Mn5CrO12 (space group C2/m); HSE; sizes of the largest moments within atomic spheres (Mn): 2.71 μB; sizes of the largest moments within atomic spheres (Cr): 1.75 μB
Co3Cd2O8 (space group P-1, triclinic); HSE; sizes of the largest moments within atomic spheres (Co): 0.97 μB; sizes of the largest moments within atomic spheres (O): 0.14 μB
AgMg2WO6 (space group P1); HSE; sizes of the largest moments within atomic spheres (Ag): 0.45 μB; sizes of the largest moments within atomic spheres (O): 0.21 μB
MnRbP3O9 (space group R3, rhombohedral); HSE; sizes of the largest moments within atomic spheres (Mn): 4.30 μB
AlCuFrF6 (space group Imma, orthorhombic); HSE; sizes of the largest moments within atomic spheres (Cu): 0.84 μB
VTaZrO6 (space group P42nm, tetragonal); HSE; sizes of the largest moments within atomic spheres (V): 1.56 μB
Rb2HgZn3F12 (space group P21/m); HSE; sizes of the largest moments within atomic spheres (Hg): 0.31 μB; sizes of the largest moments within atomic spheres (F): 0.19 μB; sizes of the largest moments within atomic spheres (Zn): 0.18 μB
MgMn2O4 (space group Imma); HSE; sizes of the largest moments within atomic spheres (Mn): 3.95 μB
FeK2F6 (space group C2/m, monoclinic); HSE; sizes of the largest moments within atomic spheres (Fe): 3.27 μB; sizes of the largest moments within atomic spheres (F): 0.14 μB
Mn2VO9 (space group P21); HSE; sizes of the largest moments within atomic spheres (Mn): 0.84 μB; sizes of the largest moments within atomic spheres (O): 0.11 μB
Fe2ZrF8 (space group C2/m); HSE; sizes of the largest moments within atomic spheres (Fe): 3.44 μB
VInBaF6 (space group P3m1, trigonal); HSE; sizes of the largest moments within atomic spheres (V): 1.54 μB
RuAlF6 (space group R-3, rhombohedral); HSE; sizes of the largest moments within atomic spheres (Ru): 0.67 μB
YbMnO3 (space group P63cm); HSE; sizes of the largest moments within atomic spheres (Mn): 3.26 μB; sizes of the largest moments within atomic spheres (Yb): 0.98 μB [measured: ordered moment 3.32 μB (hexagonal manganite, single crystal, for Mn, 30 K, single-crystal neutron diffraction), ordered moment 1.15 μB (hexagonal, powder, for Yb, 1.35 K, 170Yb Moessbauer spectroscopy)]
OsYNa2O6 (space group P21/c, monoclinic); HSE; sizes of the largest moments within atomic spheres (Os): 0.43 μB
Pm2Br5 (space group P21/m); HSE (remark: 4f moments left out); sizes of the largest moments within atomic spheres (Pm): 0.17 μB
CrGaMg2N4 (space group Pmn21, orthorhombic); HSE; sizes of the largest moments within atomic spheres (Cr): 0.88 μB
NaCd2ZnF8 (space group Cmmm); HSE; sizes of the largest moments within atomic spheres (Zn): 0.26 μB; sizes of the largest moments within atomic spheres (F): 0.16 μB
ordered NiI0.5Br1.5 (space group P-3m1, trigonal); HSE; sizes of the largest moments within atomic spheres (Ni): 1.64 μB; sizes of the largest moments within atomic spheres (I): 0.15 μB; sizes of the largest moments within atomic spheres (Br): 0.14 μB
IrZnLa2O6 (space group R-3, rhombohedral); HSE; sizes of the largest moments within atomic spheres (Ir): 0.51 μB [measured: IrZnLa2O6 (monoclinic double perovskite, P21/c): ordered moment 0.87 μB (for Ir, 1.8 K, neutron powder diffraction)]
TiNi2S3 (space group P21/m, monoclinic); HSE; sizes of the largest moments within atomic spheres (Ni): 0.95 μB
Cu2CoFe3P6O24 (space group R3, rhombohedral); HSE; sizes of the largest moments within atomic spheres (Fe): 4.00 μB; sizes of the largest moments within atomic spheres (Co): 3.11 μB; sizes of the largest moments within atomic spheres (Cu): 1.04 μB
CrH2F2 (space group C2/m, monoclinic); HSE; sizes of the largest moments within atomic spheres (Cr): 3.13 μB
CrAgSrF6 (space group P21/c, monoclinic); HSE; sizes of the largest moments within atomic spheres (Cr): 2.41 μB
FeAgK2F6 (space group Fm-3m, cubic); HSE; sizes of the largest moments within atomic spheres (Fe): 4.10 μB
Rb2CrSnCl6 (space group C2/m); HSE; sizes of the largest moments within atomic spheres (Cr): 3.46 μB
ThCu2NaCl8 (space group P-1, triclinic); HSE; sizes of the largest moments within atomic spheres (Cu): 0.36 μB
AcCr3B4O12 (space group R32, rhombohedral); HSE; sizes of the largest moments within atomic spheres (Cr): 2.44 μB
Rb2CuNi3F12 (space group R-3m); HSE; sizes of the largest moments within atomic spheres (Ni): 1.50 μB; sizes of the largest moments within atomic spheres (Cu): 1.26 μB
KGeF6 (space group R-3m, rhombohedral); HSE; sizes of the largest moments within atomic spheres (F): 0.16 μB
C7H19Cl2CuN3 (space group P-1, triclinic); HSE; sizes of the largest moments within atomic spheres (Cu): 0.67 μB
coffinite (USiO4); HSE; sizes of the largest moments within atomic spheres (U): 1.70 μB